Q: What does r2SCAN meta-GGA give for NiFe2TiO6 (space group R3) (remark: doubtful)?
A: The formation energy is -2.02 eV/atom.

Q: What does DFT (PBEsol) give for V2CrMo (space group P4/mmm)?
A: The lowest optical phonon at the zone centre (negative if imaginary) is 224.8 cm⁻¹.

Task: estimate the HLE17 result for L10 AuCu (biaxially strained by -1.5% in the (100) plane).
Answer: density of states within about 0.2 eV of the Fermi level 0.255 states/eV per atom and mean Fermi velocity 13.47 10⁵ m/s

Task: estimate the r2SCAN meta-GGA result for Cu8Ga (space group I4/mmm).
Answer: formation energy -0.05 eV/atom

Task: estimate the r2SCAN+rVV10 result for α-SnSe (space group Pnma) (-1.5% uniaxial strain along [001]) (remark: doubtful).
Answer: mean electron effective mass 0.20 m_e

Task: estimate the rev-vdW-DF2 result for InAlCl6 (space group C2).
Answer: volume 24.3 Å³/atom

Q: What does HLE16 give for KAuSe2O8 (space group P-1) (on the lattice of KAuS2O8) (remark: doubtful)?
A: The mean electron effective mass is 4.36 m_e.

Q: What does HSE06 hybrid DFT give for Li2MgI4 (space group Cmmm)?
A: The formation energy is -1.34 eV/atom.

Task: estimate the DFT (PBEsol) result for Fe2AlB2 (space group Cmmm) (spins 120° spiral).
Answer: density of states within about 0.4 eV of the Fermi level 0.650 states/eV per atom and largest spin moment on one atom 0.864 μB
When Fe2AlB2 (Cmmm) is measured, the ordered moment is 1.22 μB (for Fe, 5 K, SQUID saturation magnetization per Fe atom).

Q: What does PET-OMat-S (machine-learned potential) give for LuCo (space group R-3m)?
A: The lowest optical phonon at the zone centre (negative if imaginary) is 146.0 cm⁻¹.

Q: What does r2SCAN meta-GGA give for MnFe11Ir4 (space group Pm-3m) (biaxially strained by -1.6% in the (001) plane)?
A: The density is 11.74 g/cm³, the mean distance to the nearest neighbour is 2.535 Å, the shortest distance from Ir to its first shell of neighbours is 2.521 Å, the longest distance from Ir to its first shell of neighbours is 2.558 Å and the strain normal to the (001) plane is 2.153 %.

Q: What does MS0 give for Y4Ag2InGa (space group R-3m)?
A: The density of states within about 0.2 eV of the Fermi level is 0.604 states/eV per atom.